SbCl3 (R-3), at 1 GPa; r2SCAN+D3(BJ); direction-averaged hole mass m_h (harmonic mean) 1.981 m₀
NbZrTi2Si4 (Pm); MACE-MPA-0 (machine-learned potential); average volume per atom 15.7 Å^3/atom
ScTaO4 (Cmmm); SevenNet-0 (machine-learned potential); minimum optical phonon frequency ω_min at the Γ point (imaginary modes negative) 44.14 cm-1
ScInGa2O6 (R3), -0.5% (0001) biaxial strain; DFT-LDA; cell parameter a 5.149 angstrom; c-axis lattice parameter 13.70 angstrom; density 6.260 g/cm³; mean nearest-neighbour distance 1.950 angstrom; d_min(O–first shell) 1.921 angstrom; maximum distance from O to its first-shell neighbors 2.230 angstrom
ScNbO4 (Cmmm), +4.5% shear strain between [001] and [100]; r2SCAN meta-GGA; calculated E_g 2.44 eV; vs experimental value: unstrained ScNbO4 (monoclinic wolframite-type, P2/c): band gap = 4.8 eV (powder, UV-vis diffuse reflectance)
InAlN2 (P3m1), +2% biaxial strain in the (10-10) plane; PET-MAD-S 1.6 (machine-learned potential); average volume per atom 13.2 Å^3/atom
CoMnO3 (R-3), +1.6% biaxial strain in the (0001) plane; RPBE (remark: not the ground state); density of states within about 0.2 eV of the Fermi energy 0.604 states/eV per atom; near-E_F spin polarization -66.06 %; largest local magnetic moment (spin contribution) 2.777 μ_B
BaRuO2S (P4/mmm); MACE-MPA-0 (machine-learned potential); minimum optical phonon frequency ω_min at the Γ point (imaginary modes negative) -144.1 cm-1
La2CoCuSb4 (P-4m2); SCAN; magnetic moment 0.24 μB/atom
ZnSe (P63/mmc); r2SCAN+rVV10 (remark: doubtful); density of states within about 0.2 eV of the Fermi energy 0.035 states/eV per atom
Sc2AlN3 (I-4m2); DFT (PBEsol); static dielectric constant κ 11.9
4H-Ge, +2.25% shear, axes [1-100] and [0001]; PET-OMat-S (machine-learned potential); minimum optical phonon frequency ω_min at the Γ point (imaginary modes negative) 47.72 cm-1
Pb2AlNbO6 (P4/mmm), +1% (100) biaxial strain; DFT (PBE); average volume per atom 12.7 Å^3/atom
CaCr4O7 (C2/c); PBE+U; cell parameter a 13.59 angstrom; unit-cell edge length b 9.912 angstrom; c-axis lattice parameter 5.323 angstrom; β angle of the conventional unit cell 105.7 °
ErNiGe3 (Cmmm); DFT (PBE); cell parameter a 4.080 angstrom; unit-cell edge length b 21.66 angstrom; c-axis lattice parameter 4.076 angstrom
Hf3Zr (Pmm2), -1.2% biaxial strain in the (010) plane; DFT (PBEsol); cell parameter a 3.131 angstrom; unit-cell edge length b 5.070 angstrom; c-axis lattice parameter 5.416 angstrom; density 12.10 g/cm³; mean nearest-neighbour distance 3.110 angstrom; d_min(Hf–first shell) 3.108 angstrom
cubic CsPbF3 (Pm-3m), -1.5% biaxial strain in the (001) plane; PET-OMAD-S (machine-learned potential); average volume per atom 21.8 Å^3/atom; vs experimental value: unstrained CsPbF3 (Pm-3m): volume = 21.77 Å³/atom (diffraction)
rock-salt LaP (Fm-3m); PET-OMAD-S (machine-learned potential); polycrystalline shear modulus in the Voigt-Reuss-Hill approximation 20.14 GPa; Young's modulus E in the Hill approximation 54.97 GPa; elastic stiffness c11 151.6 GPa; elastic stiffness c12 25.65 GPa; elastic stiffness c44 7.02 GPa; Poisson's ratio ν_H in the Hill approximation 0.364
LaPd2Si2 (I4/mmm), on the lattice of LaMn2Si2; DFT (PBE); density of states within about 0.2 eV of the Fermi energy 0.711 states/eV per atom; directionally averaged bare plasma frequency 4.677 eV; bare in-plane plasma frequency ω_p,ab 3.999 eV; free-carrier plasma energy in the c direction 5.801 eV; product of resistivity and electron mean free path, averaged over directions 11.40 10⁻¹⁶ Ω m²; bulk resistivity × MFP, basal plane 12.62 10⁻¹⁶ Ω m²
Cs2SnGeI6 (P4/m); PBE0@PBE; calculated E_g 1.30 eV; vs experimental value: Cs2SnGeI6 (alloy, R3m): band gap = 1.5 eV (film, optical absorption)
AlB3N2P2 (P-6m2); HSE03; calculated E_g 0.96 eV
Hf3Si3N8 (R3); revPBE; direction-averaged hole mass m_h (harmonic mean) 1.529 m₀
InGa2P2As (P3m1), at 6 GPa; r2SCAN meta-GGA; average volume per atom 21.3 Å^3/atom
CdGe2SnTe5 (P3m1); optB88-vdW; ΔE_f -0.15 eV/atom